First-principles data

Compound	Symmetry	System	experiment	Method	Remark	Result
monteponite (cadmium oxide)	-	ε_biax = -1.6% in the (001) plane	unstrained CdO (Fm-3m): volume 12.94 Å³/atom (diffraction)	DFT (PBEsol)	-	volume 12.8 Å³/atom
gamma-CuTi	P4/nmm	-	volume 14.22 Å³/atom (diffraction)	MACE-MPA-0 (machine-learned potential)	-	volume 14.4 Å³/atom
SnTaHfSe6	Cm	-	-	rev-vdW-DF2	-	density of states within about 0.2 eV of the Fermi level 0.261 states/eV per atom
RbKHfCl6	I-4	-	-	PET-OMAD-S+D3(BJ) (machine-learned potential)	-	bulk modulus 19 GPa
In3Pt2	P-3m1	-	-	r²SCAN+SOC	-	density of states within about 0.2 eV of the Fermi level 0.217 states/eV per atom
ordered Mg0.25Cd0.5Hg0.25S	I-42m	-	-	DFT (PBEsol)	-	formation energy -0.70 eV/atom
BiHfSrNaO6	F-43m	-	-	DFT (r2SCAN)	doubtful	mean distance to the nearest neighbour 2.217 Å; mean distance from the Hf site to its 6 nearest neighbours 2.042 Å
Cs4CdZnSi2	C2/m	-	-	MACE-MPA-0 (machine-learned potential)	-	volume 39.4 Å³/atom
TiSeHBr	R3m	-	-	rev-vdW-DF2	-	elastic constant C33 42.23 GPa; elastic constant C44 8.71 GPa; Poisson's ratio (Hill average) 0.254; hole mass (harmonic mean over directions) 0.996 m_e
GaV2B	P63/mmc	-	-	DFT (PBEsol)	-	volume 12.2 Å³/atom
Pt4TiEu3	P4/mmm	-	-	DFT (PBEsol)	without LO-TO splitting	highest zone-center phonon 219 cm-1
PtVSSe3	P3m1	-	-	r²SCAN+D3(BJ)	-	density of states within about 0.2 eV of the Fermi level 0.452 states/eV per atom; spin polarisation near the Fermi level 73.98 %; largest spin moment on one atom 1.524 μB
AuAg9	Pmmm	-	-	DFT (PBEsol)	-	bulk modulus 124 GPa
cubic antiperovskite SnSr3O	-	ε_biax = -1% in the (001) plane	-	DFT (r2SCAN)	-	reflectance at 589 nm 33.52 %; refractive index at 589 nm 3.209; extinction coefficient at 589 nm 1.262; refractive index at 193 nm 1.039; extinction coefficient at 193 nm 1.418
MnRb2Br4	Fmmm	-	-	DFT (r2SCAN)	doubtful	electron effective mass 4.39 m_e
Al5Ni2PtCo2	I4mm	-	-	DFT (r2SCAN)	-	density 7.681 g/cm³; mean distance to the nearest neighbour 2.476 Å; lattice constant a 4.025 Å; lattice constant c 30.17 Å